First-principles data

When NiCo3Sb3As5 (space group Pm, No. 6) is calculated with PET-OMat-S (machine-learned potential), the cell volume per atom is 17.8 Å^3/atom.
When ordered Al2.5Ga0.5N2As (space group P31m, No. 157) is calculated with SevenNet-0 (machine-learned potential) (remark: without LO-TO splitting), the highest Γ-point phonon frequency is 606 cm⁻¹.
When SnZnAg2S4 (space group I-4, No. 82) is calculated with r2SCAN+D3(BJ)-ATM, the theoretical band gap Eg is 0.97 eV.
When Cu6Au4Cr3 (space group P6_3/mmc, No. 194) is calculated with DFT-PBE, the E_f is 0.11 eV per atom.
When MnRuGd2O6 (space group Fm-3m, No. 225) is calculated with TPSS, the highest spin magnetic moment among all atomic sites is 6.625 μ_B.
When Fe3MoLi4P4 (space group Amm2, No. 38) (-2% (100) biaxial strain) is calculated with DFT-PBE, the largest P–ligand distance in the first coordination shell is 2.820 Å and the ε⊥ (normal to the (100) plane) is 1.428 %.
We ran PET-OMat-S (machine-learned potential) on ordered HgS0.25Se0.5Te0.25 (space group Pm, No. 6) and found that its E_f is -0.15 eV per atom.
When Cu2S (space group R-3m) is calculated with PET-OMat-S (machine-learned potential), the cell volume per atom is 21.0 Å^3/atom. In the lab, Cu2S (P43212) shows a volume of 15.02 Å³/atom (diffraction).